At the GFN1-xTB (tight binding) level, fcc iridium shows a bulk elastic modulus of 213 GPa. Experiment gives Ir (Fm-3m) a bulk modulus of 364 GPa.
At the rev-vdW-DF2 level, Ga$_{2}$NAs in P3m1, No. 156 (at a pressure of 2 GPa) shows a cell volume per atom of 16 Å^3/atom.
According to PET-MAD-S 1.6 (machine-learned potential), ordered Ta$_{0.5}$Nb$_{0.5}$N in P3m1, No. 156 has a wavenumber of the lowest-lying optical phonon at the Brillouin zone centre (negative if imaginary) of 107.1 cm⁻¹.
According to DFT (LDA), cubic SrTiO3 in Pm-3m (+1.2% uniaxial strain along [111]) (remark: doubtful) has a wavenumber of the lowest-lying optical phonon at the Brillouin zone centre (negative if imaginary) of -44.67 cm⁻¹.
At the PET-OMat-S (machine-learned potential) level, ordered PbS$_{0.2}$Te$_{0.8}$ in I4/mmm, No. 139 (+0.75% biaxial strain parallel to (001)) shows an E(ε) − E(0) of 1.176 meV per atom and an average in-plane stress (tensile positive) of 0.725 GPa.
According to DFT-PBEsol, Ba$_{2}$ZrMoO$_{6}$ (barium zirconium molybdenum oxide) in Fm$\bar{3}$m, No. 225 (-3.6% uniaxial strain parallel to [111]) has a D(E) averaged from about 0.2 eV below to about 0.2 eV above E$_{F}$ of 0.367 states/eV per atom, a spin polarization near the Fermi level of 19.19 %, an E(ε) − E(0) of 12.71 meV per atom and a uniaxial stress (tension positive) of -8.009 GPa.
According to DFT-r2SCAN, Ba3Al2Si2 in Immm (-3% biaxial strain in the (100) plane) has a unit cell dimension a of 4.358 Å, a length of lattice vector b of 4.986 Å, a cell length c of 19.36 Å, a D$_{calc}$ of 4.122 g cm⁻³, a mean nearest-neighbor separation of 2.939 Å and a shortest bond length from Ba to its first coordination sphere of 3.425 Å. As measured, Ba3Al2Si2 (Immm) has a = 4.204, b = 5.081, c = 19.57 Å (diffraction, on the paper's own axes).
At the DFT-PBEsol level, Ni7AuIn4 in P2/m (+1.5% shear strain between [100] and [010]) shows a D(E) averaged from about 0.4 eV below to about 0.4 eV above E$_{F}$ of 0.703 states/eV per atom, an E(ε) − E(0) of 0.379 meV per atom and a shearing stress (τ) of 0.558 GPa.
According to DFT (LDA), NiIrGeSi in Pm, No. 6 has a D(E) averaged from about 0.2 eV below to about 0.2 eV above E$_{F}$ of 0.182 states/eV per atom.
According to DFT-PBEsol, M-yttrium tantalate has a calculated bandgap of 4.0 eV. When it is measured, the optical gap is 5.0 eV (single crystal, absorption edge from Tauc plots of polarized transmittance).
According to DFT-r2SCAN, GeZr2O6 in C222 (on the lattice of GeTi2O6) has a calculated min. direct gap of 4.938 eV.
At the DFT-PBEsol level, Sc$_{2}$InGaO$_{6}$ (scandium indium gallium oxide) in R3, No. 146 shows an enthalpy of formation of -2.7 eV/atom.